First-principles data

Calculations on rhombohedral NbTeI [R3m, no. 160] with r2SCAN+rVV10 with independent particles and G0W0's gap, at long wavelengths yield a Δn(ω→0) in the IPA of 0.797 and a zero-frequency IPA refractive index n(0) of 3.65.

With r2SCAN+rVV10 with independent particles and HSE06's gap, at long wavelengths, we obtain for CaSnSiS4 [Pnma] a Δn(ω→0) in the IPA of 0.152 and a zero-frequency IPA refractive index n(0) of 2.44.

With r2SCAN+rVV10 with independent particles and HSE06's gap, at long wavelengths, we obtain for orthorhombic TcOF5 [Pna21, no. 33] a Δn(ω→0) in the IPA of 0.087 and a zero-frequency IPA refractive index n(0) of 1.97.

Calculations on RbBr3 [Pnnm] with r2SCAN with independent particles and HSE06's gap, at long wavelengths yield a Δn(ω→0) in the IPA of 0.555 and a zero-frequency IPA refractive index n(0) of 1.95.

Calculations on rhombohedral Na4Te3 [R-3m, no. 166] with r2SCAN+rVV10 with independent particles and HSE06's gap, at long wavelengths yield a Δn(ω→0) in the IPA of 1.207 and a zero-frequency IPA refractive index n(0) of 2.49.

Calculations on orthorhombic Na2NiP2 [Cmcm, no. 63] with r2SCAN with independent particles and r2SCAN's gap, at long wavelengths yield a Δn(ω→0) in the IPA of 1.853 and a zero-frequency IPA refractive index n(0) of 3.96.

Experimentally, GeTe (R3m) has a refractive index of 6. With r2SCAN+rVV10 with independent particles and HSE06's gap, at long wavelengths, we obtain for orthorhombic GeTe [Cmc21, no. 36] a Δn(ω→0) in the IPA of 1.999 and a zero-frequency IPA refractive index n(0) of 6.57.

Measurements on CdP2 (P43212) find a refractive index of 3.422 (single crystal, at 632.8 nm, in the basal plane, 293 K). Calculations on orthorhombic CdP2 with r2SCAN with independent particles and r2SCAN's gap, at long wavelengths yield a Δn(ω→0) in the IPA of 0.089 and a zero-frequency IPA refractive index n(0) of 3.03.

Calculations on monoclinic TeBr2Cl2 [C2/c, no. 15] with r2SCAN+rVV10 with independent particles and HSE06's gap, at long wavelengths yield a Δn(ω→0) in the IPA of 0.117 and a zero-frequency IPA refractive index n(0) of 2.20.

With r2SCAN with independent particles and HSE06's gap, at long wavelengths, we obtain for hexagonal Zn2GeMo2O8 [P63cm, no. 185] a Δn(ω→0) in the IPA of 0.384 and a zero-frequency IPA refractive index n(0) of 2.38.

Calculations on orthorhombic AgMoO2(AsO4) [P212121, no. 19] with r2SCAN with independent particles and HSE06's gap, at long wavelengths yield a Δn(ω→0) in the IPA of 0.108 and a zero-frequency IPA refractive index n(0) of 2.09.

With r2SCAN+rVV10 with independent particles and HSE06's gap, at long wavelengths, we obtain for orthorhombic Na2TeI2Cl4 [Pnnm, no. 58] a Δn(ω→0) in the IPA of 0.569 and a zero-frequency IPA refractive index n(0) of 2.38.

Calculations on triclinic Hg3GaSn2F9 [P-1, no. 2] with r2SCAN with independent particles and HSE06's gap, at long wavelengths yield a Δn(ω→0) in the IPA of 0.568 and a zero-frequency IPA refractive index n(0) of 2.03.

With r2SCAN+rVV10 with independent particles and HSE06's gap, at long wavelengths, we obtain for Na2CuAs [Cmcm] a Δn(ω→0) in the IPA of 0.866 and a zero-frequency IPA refractive index n(0) of 3.01.

Calculations on BiSCl [Pnma] with r2SCAN+rVV10 with independent particles and r2SCAN+rVV10's gap, at long wavelengths yield a Δn(ω→0) in the IPA of 0.105 and a zero-frequency IPA refractive index n(0) of 2.75.

With r2SCAN with independent particles and HSE06's gap, at long wavelengths, we obtain for monoclinic BS2 [P21/c, no. 14] a Δn(ω→0) in the IPA of 0.638 and a zero-frequency IPA refractive index n(0) of 2.08.

With r2SCAN+rVV10 with independent particles and HSE06's gap, at long wavelengths, we obtain for monoclinic Rb2Hg3Sn2F12 [C2/m, no. 12] a Δn(ω→0) in the IPA of 0.386 and a zero-frequency IPA refractive index n(0) of 1.80.

In experiments on BaTiO3 (P4mm), the size of the birefringence is 0.097 (single crystal, at 450 nm). In experiments on BaTiO3 (phase not stated), the refractive index is 2.4 (single crystal, at 589 nm, described as isotropic). Calculations on rhombohedral BaTiO3 [R3m] with r2SCAN with independent particles and HSE06's gap, at long wavelengths yield a Δn(ω→0) in the IPA of 0.074 and a zero-frequency IPA refractive index n(0) of 2.21.

With r2SCAN+rVV10 with independent particles and HSE06's gap, at long wavelengths, we obtain for rhombohedral SrTiCl6 [R-3, no. 148] a Δn(ω→0) in the IPA of 0.002 and a zero-frequency IPA refractive index n(0) of 1.97.

With r2SCAN with independent particles and HSE06's gap, at long wavelengths, we obtain for hexagonal Ba4BeO3Te2 [P63/mmc, no. 194] a Δn(ω→0) in the IPA of 0.007 and a zero-frequency IPA refractive index n(0) of 2.11.

Calculations on tetragonal Sr2SiP4 [I-42d, no. 122] with r2SCAN+rVV10 with independent particles and HSE06's gap, at long wavelengths yield a Δn(ω→0) in the IPA of 0.214 and a zero-frequency IPA refractive index n(0) of 2.96.

With r2SCAN with independent particles and HSE06's gap, at long wavelengths, we obtain for Sr5Hg7Ti12O36 [P-1] a Δn(ω→0) in the IPA of 0.047 and a zero-frequency IPA refractive index n(0) of 2.43.

With r2SCAN+rVV10 with independent particles and HSE06's gap, at long wavelengths, we obtain for Ba2AuInO5 [P4/mmm] a Δn(ω→0) in the IPA of 0.234 and a zero-frequency IPA refractive index n(0) of 2.17.

Calculations on monoclinic Ba2P2Se6 [P21/c, no. 14] with r2SCAN with independent particles and HSE06's gap, at long wavelengths yield a Δn(ω→0) in the IPA of 0.121 and a zero-frequency IPA refractive index n(0) of 2.37.